At the PBEsol level, Al2 O5 Sn1 (Cm) (temperature: 300, grain: 20) shows a largest principal value of the PBEsol BTE lattice thermal conductivity tensor at 300 K of 33.89 W/mK, an average κL at 300 K without isotope scattering (PBEsol, phonon BTE) of 20.74 W/mK, a proportion of heat-carrying phonon scattering caused by 4-phonon interactions at 300 K (Peierls-Boltzmann equation, DFT-PBEsol) of 5.6 %, a PBEsol BTE phonon MFP at 50% thermal conductivity accumulation at 300 K of 57.8 nm, an a-axis lattice thermal conductivity at 300 K (BTE, PBEsol) of 12.37 W/mK and a lattice thermal conductivity along the b axis at 300 K from the Boltzmann transport equation with PBEsol of 33.89 W/mK.

At the PBEsol level, As9 Ca1 Co5 Fe1 Na2 Ti3 W3 (P31m) (temperature: 300) shows a largest principal value of the PBEsol BTE lattice thermal conductivity tensor at 300 K of 8.84 W/mK, an average κL at 300 K without isotope scattering (PBEsol, phonon BTE) of 6.60 W/mK, a proportion of heat-carrying phonon scattering caused by 4-phonon interactions at 300 K (Peierls-Boltzmann equation, DFT-PBEsol) of 3.6 %, a PBEsol BTE phonon MFP at 50% thermal conductivity accumulation at 300 K of 38.3 nm, an a-axis lattice thermal conductivity at 300 K (BTE, PBEsol) of 8.84 W/mK and a lattice thermal conductivity along the b axis at 300 K from the Boltzmann transport equation with PBEsol of 8.84 W/mK.

At the PBEsol level, Al6 Ba4 O13 (I-43m) (temperature: 300) shows a largest principal value of the PBEsol BTE lattice thermal conductivity tensor at 300 K of 1.32 W/mK, an average κL at 300 K without isotope scattering (PBEsol, phonon BTE) of 1.33 W/mK, a proportion of heat-carrying phonon scattering caused by 4-phonon interactions at 300 K (Peierls-Boltzmann equation, DFT-PBEsol) of 20.3 %, a PBEsol BTE phonon MFP at 50% thermal conductivity accumulation at 300 K of 1.5 nm, an a-axis lattice thermal conductivity at 300 K (BTE, PBEsol) of 1.32 W/mK and a lattice thermal conductivity along the b axis at 300 K from the Boltzmann transport equation with PBEsol of 1.32 W/mK.

According to PBEsol, AgAlTe2 (I-42d) (temperature: 300) has a largest principal value of the PBEsol BTE lattice thermal conductivity tensor at 300 K of 2.18 W/mK, an average κL at 300 K without isotope scattering (PBEsol, phonon BTE) of 2.14 W/mK, a proportion of heat-carrying phonon scattering caused by 4-phonon interactions at 300 K (Peierls-Boltzmann equation, DFT-PBEsol) of 26.2 %, a PBEsol BTE phonon MFP at 50% thermal conductivity accumulation at 300 K of 69.8 nm, an a-axis lattice thermal conductivity at 300 K (BTE, PBEsol) of 2.18 W/mK and a lattice thermal conductivity along the b axis at 300 K from the Boltzmann transport equation with PBEsol of 2.18 W/mK.

According to PBEsol, Ag2CdSiTe4 (I-42m) (temperature: 300) has a largest principal value of the PBEsol BTE lattice thermal conductivity tensor at 300 K of 1.31 W/mK, an average κL at 300 K without isotope scattering (PBEsol, phonon BTE) of 1.25 W/mK, a proportion of heat-carrying phonon scattering caused by 4-phonon interactions at 300 K (Peierls-Boltzmann equation, DFT-PBEsol) of 27.4 %, a PBEsol BTE phonon MFP at 50% thermal conductivity accumulation at 300 K of 42.2 nm, an a-axis lattice thermal conductivity at 300 K (BTE, PBEsol) of 1.31 W/mK and a lattice thermal conductivity along the b axis at 300 K from the Boltzmann transport equation with PBEsol of 1.31 W/mK.

At the PBEsol level, zinc-blende GeSi (F-43m) (temperature: 300) shows a largest principal value of the PBEsol BTE lattice thermal conductivity tensor at 300 K of 113.89 W/mK, an average κL at 300 K without isotope scattering (PBEsol, phonon BTE) of 155.40 W/mK, a proportion of heat-carrying phonon scattering caused by 4-phonon interactions at 300 K (Peierls-Boltzmann equation, DFT-PBEsol) of 16.0 %, a PBEsol BTE phonon MFP at 50% thermal conductivity accumulation at 300 K of 892.1 nm, an a-axis lattice thermal conductivity at 300 K (BTE, PBEsol) of 113.89 W/mK and a lattice thermal conductivity along the b axis at 300 K from the Boltzmann transport equation with PBEsol of 113.89 W/mK.

At the PBEsol level, K3 Li1 Si4 (Pnma) (temperature: 300) shows a largest principal value of the PBEsol BTE lattice thermal conductivity tensor at 300 K of 0.59 W/mK, an average κL at 300 K without isotope scattering (PBEsol, phonon BTE) of 0.57 W/mK, a proportion of heat-carrying phonon scattering caused by 4-phonon interactions at 300 K (Peierls-Boltzmann equation, DFT-PBEsol) of 10.0 %, a PBEsol BTE phonon MFP at 50% thermal conductivity accumulation at 300 K of 8.0 nm, an a-axis lattice thermal conductivity at 300 K (BTE, PBEsol) of 0.59 W/mK and a lattice thermal conductivity along the b axis at 300 K from the Boltzmann transport equation with PBEsol of 0.59 W/mK.

According to PBEsol, Cu4 Se4 Ti1 (P-43m) (temperature: 300) has a largest principal value of the PBEsol BTE lattice thermal conductivity tensor at 300 K of 4.00 W/mK, an average κL at 300 K without isotope scattering (PBEsol, phonon BTE) of 4.02 W/mK, a proportion of heat-carrying phonon scattering caused by 4-phonon interactions at 300 K (Peierls-Boltzmann equation, DFT-PBEsol) of 16.4 %, a PBEsol BTE phonon MFP at 50% thermal conductivity accumulation at 300 K of 118.9 nm, an a-axis lattice thermal conductivity at 300 K (BTE, PBEsol) of 4.00 W/mK and a lattice thermal conductivity along the b axis at 300 K from the Boltzmann transport equation with PBEsol of 4.00 W/mK.

At the PBEsol level, Pb4 Se5 Sr1 (I4/m) (temperature: 300) shows a largest principal value of the PBEsol BTE lattice thermal conductivity tensor at 300 K of 1.76 W/mK, an average κL at 300 K without isotope scattering (PBEsol, phonon BTE) of 1.50 W/mK, a proportion of heat-carrying phonon scattering caused by 4-phonon interactions at 300 K (Peierls-Boltzmann equation, DFT-PBEsol) of 11.0 %, a PBEsol BTE phonon MFP at 50% thermal conductivity accumulation at 300 K of 21.2 nm, an a-axis lattice thermal conductivity at 300 K (BTE, PBEsol) of 1.37 W/mK and a lattice thermal conductivity along the b axis at 300 K from the Boltzmann transport equation with PBEsol of 1.37 W/mK.

According to PBEsol, Heusler Ru2TiSn (Fm-3m) (temperature: 300) (remark: without scattering by electrons) has a largest principal value of the PBEsol BTE lattice thermal conductivity tensor at 300 K of 17.93 W/mK, an average κL at 300 K without isotope scattering (PBEsol, phonon BTE) of 21.35 W/mK, an a-axis lattice thermal conductivity at 300 K (BTE, PBEsol) of 17.93 W/mK, a lattice thermal conductivity along the b axis at 300 K from the Boltzmann transport equation with PBEsol of 17.93 W/mK and a κ_lat,c (300 K, BTE, PBEsol) of 17.93 W/mK.

According to PBEsol, MgCo2O4 (Fd-3m) (temperature: 300) has a largest principal value of the PBEsol BTE lattice thermal conductivity tensor at 300 K of 50.95 W/mK, an average κL at 300 K without isotope scattering (PBEsol, phonon BTE) of 51.44 W/mK, a proportion of heat-carrying phonon scattering caused by 4-phonon interactions at 300 K (Peierls-Boltzmann equation, DFT-PBEsol) of 2.7 %, a PBEsol BTE phonon MFP at 50% thermal conductivity accumulation at 300 K of 179.7 nm, an a-axis lattice thermal conductivity at 300 K (BTE, PBEsol) of 50.95 W/mK and a lattice thermal conductivity along the b axis at 300 K from the Boltzmann transport equation with PBEsol of 50.95 W/mK.

At the PBEsol level, rhombohedral LaAlO3 (temperature: 300) shows a largest principal value of the PBEsol BTE lattice thermal conductivity tensor at 300 K of 8.94 W/mK, an average κL at 300 K without isotope scattering (PBEsol, phonon BTE) of 7.70 W/mK, a proportion of heat-carrying phonon scattering caused by 4-phonon interactions at 300 K (Peierls-Boltzmann equation, DFT-PBEsol) of 11.2 %, a PBEsol BTE phonon MFP at 50% thermal conductivity accumulation at 300 K of 3.3 nm, an a-axis lattice thermal conductivity at 300 K (BTE, PBEsol) of 7.07 W/mK and a lattice thermal conductivity along the b axis at 300 K from the Boltzmann transport equation with PBEsol of 7.07 W/mK. Experimentally, it has a thermal conductivity of 11.5 W/(m K) (295 K, dc heated bar).

According to PBEsol, Ga1 K1 O7 V2 (P2_1/c) (temperature: 300) has a largest principal value of the PBEsol BTE lattice thermal conductivity tensor at 300 K of 1.44 W/mK, an average κL at 300 K without isotope scattering (PBEsol, phonon BTE) of 1.11 W/mK, a proportion of heat-carrying phonon scattering caused by 4-phonon interactions at 300 K (Peierls-Boltzmann equation, DFT-PBEsol) of 27.1 %, a PBEsol BTE phonon MFP at 50% thermal conductivity accumulation at 300 K of 0.9 nm, an a-axis lattice thermal conductivity at 300 K (BTE, PBEsol) of 0.94 W/mK and a lattice thermal conductivity along the b axis at 300 K from the Boltzmann transport equation with PBEsol of 0.98 W/mK.

At the PBEsol level, rock-salt MgO (temperature: 300) shows a largest principal value of the PBEsol BTE lattice thermal conductivity tensor at 300 K of 53.65 W/mK, an average κL at 300 K without isotope scattering (PBEsol, phonon BTE) of 60.92 W/mK, a proportion of heat-carrying phonon scattering caused by 4-phonon interactions at 300 K (Peierls-Boltzmann equation, DFT-PBEsol) of 11.6 %, a PBEsol BTE phonon MFP at 50% thermal conductivity accumulation at 300 K of 38.0 nm, an a-axis lattice thermal conductivity at 300 K (BTE, PBEsol) of 53.65 W/mK and a lattice thermal conductivity along the b axis at 300 K from the Boltzmann transport equation with PBEsol of 53.65 W/mK. When it is measured, the thermal conductivity is 36 W/(m K) (approximate value).

At the PBEsol level, Be1 Se2 Zn1 (R3m) (temperature: 300) shows a largest principal value of the PBEsol BTE lattice thermal conductivity tensor at 300 K of 24.23 W/mK, an average κL at 300 K without isotope scattering (PBEsol, phonon BTE) of 24.85 W/mK, a proportion of heat-carrying phonon scattering caused by 4-phonon interactions at 300 K (Peierls-Boltzmann equation, DFT-PBEsol) of 12.5 %, a PBEsol BTE phonon MFP at 50% thermal conductivity accumulation at 300 K of 119.1 nm, an a-axis lattice thermal conductivity at 300 K (BTE, PBEsol) of 24.23 W/mK and a lattice thermal conductivity along the b axis at 300 K from the Boltzmann transport equation with PBEsol of 24.23 W/mK.

According to PBEsol, Al1 O3 Sc1 (C2/m) (temperature: 300, grain: 20) has a largest principal value of the PBEsol BTE lattice thermal conductivity tensor at 300 K of 31.41 W/mK, an average κL at 300 K without isotope scattering (PBEsol, phonon BTE) of 22.06 W/mK, a proportion of heat-carrying phonon scattering caused by 4-phonon interactions at 300 K (Peierls-Boltzmann equation, DFT-PBEsol) of 4.0 %, a PBEsol BTE phonon MFP at 50% thermal conductivity accumulation at 300 K of 52.8 nm, an a-axis lattice thermal conductivity at 300 K (BTE, PBEsol) of 14.81 W/mK and a lattice thermal conductivity along the b axis at 300 K from the Boltzmann transport equation with PBEsol of 31.41 W/mK.